DFT results

PET-MAD-S 1.6 (machine-learned potential) predicts that YSc4N5 (space group #71) has a G_VRH of 152.2 GPa, an isotropic Young's modulus in the Voigt–Reuss–Hill (VRH) scheme of 356.8 GPa, a VRH Poisson's ratio of 0.172, a speed of sound (longitudinal, polycrystalline) of 9.042 km s⁻¹, a polycrystalline transverse sound velocity of 5.692 km s⁻¹ and a Debye temperature (elastic) of 815.4 K.

DFT (PBEsol) gives ordered Al0.5Ga0.5BN2 (space group #111) a G_VRH of 180.0 GPa, an isotropic Young's modulus in the Voigt–Reuss–Hill (VRH) scheme of 440.8 GPa, a stiffness matrix element C11 of 407.2 GPa, a stiffness matrix element C12 of 189.8 GPa and a stiffness matrix element C13 of 174.7 GPa.

MACE-MPA-0+D3(BJ) (machine-learned potential) predicts that As2S3 (space group C2/m) has a G_VRH of 12.67 GPa, an isotropic Young's modulus in the Voigt–Reuss–Hill (VRH) scheme of 32.54 GPa and a VRH Poisson's ratio of 0.284. Measurements on As2S3 (amorphous) find a shear modulus of 6 GPa and a Poisson's ratio of 0.295. Measurements on As2S3 (amorphous, glass) find a Young's modulus of 16 GPa.

DFT (PBE) gives ordered In0.25Sc0.75N (space group #123) a G_VRH of 129.3 GPa, an isotropic Young's modulus in the Voigt–Reuss–Hill (VRH) scheme of 315.3 GPa, a stiffness matrix element C11 of 384.1 GPa, a stiffness matrix element C12 of 72.48 GPa and a stiffness matrix element C13 of 114.0 GPa.

DFT-LDA predicts that GaN (space group P-6m2) (remark: doubtful: it relaxed to a cell whose proportions differ from the given one's by over 8%) has a G_VRH of 45.64 GPa, an isotropic Young's modulus in the Voigt–Reuss–Hill (VRH) scheme of 121.2 GPa, a stiffness matrix element C11 of 439.6 GPa, a stiffness matrix element C12 of 310.0 GPa and a stiffness matrix element C13 of 41.07 GPa. Experimentally, GaN (hexagonal, P63mc) has a Young's modulus of 305 GPa (Voigt average of measured single-crystal stiffnesses). Experimentally, GaN (wurtzite, P63mc) has a shear modulus of 121 GPa (single crystal, indentation).

PET-OMat-S (machine-learned potential) gives barium iron tantalate (Ba2FeTaO6) (space group #123) (remark: not the ground state) a G_VRH of 91.60 GPa, an isotropic Young's modulus in the Voigt–Reuss–Hill (VRH) scheme of 226.3 GPa, a stiffness matrix element C11 of 291.1 GPa, a stiffness matrix element C12 of 91.13 GPa, a stiffness matrix element C13 of 86.88 GPa and a stiffness matrix element C33 of 194.0 GPa.

DFT-LDA gives Hg3SeTe2 (space group #156) (remark: doubtful: the k-mesh, or the interpolation on it, may be too coarse) a G_VRH of 11.63 GPa, an isotropic Young's modulus in the Voigt–Reuss–Hill (VRH) scheme of 32.61 GPa, a stiffness matrix element C11 of 75.23 GPa, a polycrystalline transverse sound velocity of 1.196 km s⁻¹ and a Debye temperature (elastic) of 127.2 K.

DFT (PBE) predicts that sphalerite (zinc monosulfide) has a G_VRH of 33.20 GPa, an isotropic Young's modulus in the Voigt–Reuss–Hill (VRH) scheme of 86.04 GPa, a stiffness matrix element C11 of 97.43 GPa, a stiffness matrix element C12 of 56.56 GPa and a stiffness matrix element C44 of 45.97 GPa. Experimentally, it has a shear modulus of 31.2 GPa (β), a Young's modulus of 75 GPa (zincblende), a C11 of 104 GPa (cubic, single crystal), a C12 of 65.3 GPa (cubic, 293 K) and a C44 of 46.2 GPa (cubic ZnS structure).

MACE-MPA-0 (machine-learned potential) predicts that ordered YGa0.5Al0.5O3 (space group #146) has a G_VRH of 62.33 GPa, an isotropic Young's modulus in the Voigt–Reuss–Hill (VRH) scheme of 166.0 GPa, a stiffness matrix element C11 of 272.0 GPa, a stiffness matrix element C12 of 140.8 GPa, a stiffness matrix element C13 of 96.72 GPa and a stiffness matrix element C33 of 269.9 GPa.

DFT-LDA gives SrAlS2F (space group #123) a G_VRH of 61.76 GPa, an isotropic Young's modulus in the Voigt–Reuss–Hill (VRH) scheme of 151.4 GPa, a stiffness matrix element C11 of 170.9 GPa, a stiffness matrix element C12 of 66.08 GPa, a stiffness matrix element C13 of 43.50 GPa and a stiffness matrix element C33 of 181.2 GPa.

DFT (PBEsol) predicts that ordered InP0.25As0.5Sb0.25 (space group #25) (remark: doubtful) has a G_VRH of 21.40 GPa, an isotropic Young's modulus in the Voigt–Reuss–Hill (VRH) scheme of 56.68 GPa, a VRH Poisson's ratio of 0.325, a hardness (Vickers, empirical estimate) of 3.231 GPa, a speed of sound (longitudinal, polycrystalline) of 3.889 km s⁻¹ and a polycrystalline transverse sound velocity of 1.982 km s⁻¹.

DFT (r2SCAN) gives spinel MgRh2O4 a G_VRH of 57.53 GPa, an isotropic Young's modulus in the Voigt–Reuss–Hill (VRH) scheme of 156.6 GPa, a stiffness matrix element C11 of 246.7 GPa, a stiffness matrix element C12 of 159.0 GPa and a stiffness matrix element C44 of 68.99 GPa.

RPBE predicts that magnesium germanium nitride (MgGeN2) (space group #156) has a G_VRH of 62.50 GPa, an isotropic Young's modulus in the Voigt–Reuss–Hill (VRH) scheme of 157.7 GPa, a stiffness matrix element C11 of 200.1 GPa, a stiffness matrix element C12 of 75.98 GPa, a stiffness matrix element C13 of 48.87 GPa and a stiffness matrix element C33 of 242.9 GPa.

rev-vdW-DF2 predicts that beta-gallium monosulfide (fixed GaSe cell) has a G_VRH of 12.13 GPa, an isotropic Young's modulus in the Voigt–Reuss–Hill (VRH) scheme of 26.74 GPa, a stiffness matrix element C11 of 71.20 GPa, a stiffness matrix element C12 of 9.91 GPa and a stiffness matrix element C13 of -0.59 GPa. In the lab, unstrained GaS (P63/mmc) shows a C12 of 35.7 GPa (single crystal) and a C13 of 15 GPa (295 K, ultrasound). In the lab, unstrained GaS (β, P63/mmc) shows a C11 of 157 GPa (single crystal, Brillouin scattering).

PET-OMAD-S (machine-learned potential) predicts that Mo6PtSi (space group #200) has a G_VRH of 133.3 GPa, an isotropic Young's modulus in the Voigt–Reuss–Hill (VRH) scheme of 341.6 GPa, a stiffness matrix element C11 of 493.8 GPa, a stiffness matrix element C12 of 143.0 GPa and a stiffness matrix element C44 of 110.8 GPa.

PET-OMAD-S (machine-learned potential) predicts that tritin tetranitride (Sn3N4) (space group #220) has a G_VRH of 42.04 GPa, an isotropic Young's modulus in the Voigt–Reuss–Hill (VRH) scheme of 110.0 GPa, a relative energy E_rel (reference: P31c structure) of 2.58 meV per atom, a VRH Poisson's ratio of 0.308, a hardness (Vickers, empirical estimate) of 6.348 GPa and a speed of sound (longitudinal, polycrystalline) of 4.767 km s⁻¹. Experimentally, Sn3N4 (Fd-3m) has a Vickers hardness of 11 GPa (load 1 N). Experimentally, Sn3N4 (γ, spinel, Fd-3m) has a shear modulus of 64 GPa (nanoindentation).

MACE-MPA-0 (machine-learned potential) predicts that WSiC2 (space group #160) has a G_VRH of 87.22 GPa, an isotropic Young's modulus in the Voigt–Reuss–Hill (VRH) scheme of 224.5 GPa, a stiffness matrix element C11 of 316.9 GPa, a stiffness matrix element C12 of 85.35 GPa, a stiffness matrix element C13 of 123.3 GPa and a stiffness matrix element C33 of 282.0 GPa.

DFT (r2SCAN) gives Li3SbTe4 (space group #215) a G_VRH of 3.39 GPa, an isotropic Young's modulus in the Voigt–Reuss–Hill (VRH) scheme of 8.53 GPa, a stiffness matrix element C11 of 13.13 GPa, a stiffness matrix element C12 of 2.20 GPa and a stiffness matrix element C44 of 2.44 GPa.

MEAM (force field) gives palladium (Pd) a G_VRH of 49.75 GPa, an isotropic Young's modulus in the Voigt–Reuss–Hill (VRH) scheme of 137.6 GPa, a stiffness matrix element C11 of 234.7 GPa, a stiffness matrix element C12 of 176.8 GPa, a stiffness matrix element C44 of 71.52 GPa and a VRH Poisson's ratio of 0.383. As measured, it has a shear modulus of 43 GPa (polycrystal), a Young's modulus of 117 GPa (cold worked), a C11 of 227.1 GPa (single crystal, 300 K), a C12 of 173 GPa (fcc), a C44 of 72 GPa (single crystal) and a Poisson's ratio of 0.39 (polycrystal, 295 K).

PET-OMat-S (machine-learned potential) gives Nb2CSi (space group #166) a G_VRH of 36.53 GPa, an isotropic Young's modulus in the Voigt–Reuss–Hill (VRH) scheme of 102.6 GPa, a stiffness matrix element C11 of 250.6 GPa, a stiffness matrix element C12 of 121.8 GPa, a stiffness matrix element C13 of 164.4 GPa and a stiffness matrix element C33 of 207.4 GPa.

DFT (PBE) predicts that ordered In0.5Al0.5Sb (space group #115) has a G_VRH of 24.17 GPa, an isotropic Young's modulus in the Voigt–Reuss–Hill (VRH) scheme of 61.24 GPa, a stiffness matrix element C11 of 80.92 GPa, a stiffness matrix element C12 of 18.41 GPa and a stiffness matrix element C13 of 32.52 GPa.

MACE-MPA-0 (machine-learned potential) gives ordered RuGe0.25Si0.75 (space group #146) a G_VRH of 107.3 GPa, an isotropic Young's modulus in the Voigt–Reuss–Hill (VRH) scheme of 266.1 GPa, a stiffness matrix element C11 of 341.6 GPa, a stiffness matrix element C12 of 110.5 GPa, a stiffness matrix element C13 of 73.24 GPa and a stiffness matrix element C33 of 341.3 GPa.

SevenNet-l3i5 (machine-learned potential) gives BiInGa2O6 (space group #164) a G_VRH of 56.01 GPa, an isotropic Young's modulus in the Voigt–Reuss–Hill (VRH) scheme of 150.1 GPa, a stiffness matrix element C11 of 207.4 GPa, a stiffness matrix element C12 of 120.4 GPa, a stiffness matrix element C13 of 130.5 GPa and a stiffness matrix element C33 of 228.2 GPa.

PET-OMAD-S (machine-learned potential) predicts that WPdGe (space group #189) has a G_VRH of 78.59 GPa, an isotropic Young's modulus in the Voigt–Reuss–Hill (VRH) scheme of 211.4 GPa, a stiffness matrix element C11 of 319.7 GPa, a stiffness matrix element C12 of 169.7 GPa, a stiffness matrix element C13 of 191.1 GPa and a stiffness matrix element C33 of 306.9 GPa.